Relaxed structures from a DFT study of cubic SrTiO3 (Pm-3m) with F on 2.08% of the O sites (1.0×10²¹ cm⁻³); periodic array of neutral dopants, at the undoped r2SCAN lattice

They can include metastable forms, forms that only their symmetry keeps from distorting, and reference structures, such as a clean host or a free molecule. Many lattices were held, and may come from another functional.

A doped cell (1 F, 47 O, 16 Sr and 16 Ti atoms), relaxed in r2SCAN on the undoped crystal's lattice:
80
Lattice="0 7.8133 7.8133 7.8133 0 7.8133 7.8133 7.8133 0" pbc="T T T"
O 5.891 7.831 1.947
Ti 2.093 1.954 1.954
O 3.913 1.956 1.957
O 5.857 3.902 1.961
O 3.904 5.855 1.953
Ti 5.862 5.86 1.954
O 9.729 7.833 1.963
Sr 3.922 3.928 3.928
Sr 7.811 3.918 3.919
O 1.952 5.85 3.907
O 5.855 5.87 3.907
Sr 3.888 7.793 3.928
Sr 7.812 7.792 3.928
O 5.898 9.76 3.889
O 9.724 9.777 3.888
Sr 7.812 11.741 3.928
O 9.766 7.814 5.849
O 3.904 1.955 5.854
Ti 5.862 1.954 5.86
O 5.855 3.907 5.854
O 9.765 3.907 5.871
Ti 1.95 5.861 5.86
O 3.904 5.863 5.861
Ti 5.859 5.86 5.861
O 7.81 5.861 5.86
Ti 9.763 5.86 5.86
O 11.717 5.859 5.862
O 5.858 7.814 5.867
O 13.668 7.814 5.869
Ti 5.862 9.767 5.861
O 7.812 9.768 5.878
Ti 9.762 9.767 5.861
O 9.765 11.722 5.867
O 9.73 1.945 7.832
O 5.891 1.96 7.832
Sr 3.888 3.928 7.793
Sr 7.812 3.928 7.793
O 1.951 5.873 7.814
O 5.856 5.851 7.814
O 9.764 5.867 7.813
Sr -0.001 7.793 7.793
Sr 3.922 7.793 7.792
Sr 7.812 7.803 7.803
Sr 11.702 7.792 7.792
O 5.851 9.775 7.818
O 9.775 9.758 7.817
Sr 7.812 11.731 7.802
O 5.856 13.667 7.814
F 7.81 1.951 9.762
O 5.897 3.888 9.774
O 9.724 3.888 9.758
Ti 5.862 5.862 9.767
O 7.811 5.878 9.767
Ti 9.762 5.86 9.767
O 5.852 7.818 9.759
O 9.775 7.817 9.775
Ti 5.9 9.768 9.767
O 7.813 9.764 9.763
Ti 9.723 9.767 9.767
O 11.71 9.77 9.77
Ti 13.529 9.768 9.767
O 9.769 11.717 9.758
O 7.811 13.66 9.768
Ti 9.762 13.674 9.767
O 11.717 13.674 9.768
O 5.855 5.867 11.72
Sr 7.811 7.802 11.731
O 5.858 9.759 11.716
O 9.768 9.776 11.716
Sr 11.701 11.742 11.741
O 9.765 13.666 11.721
Sr 11.735 15.606 11.741
O 7.81 5.863 13.674
O 9.763 7.815 13.667
O 7.811 9.767 13.66
Ti 9.762 9.767 13.674
O 11.718 9.767 13.672
O 13.67 11.721 13.664
Ti 13.672 13.674 13.674
Sr 11.735 11.742 15.607
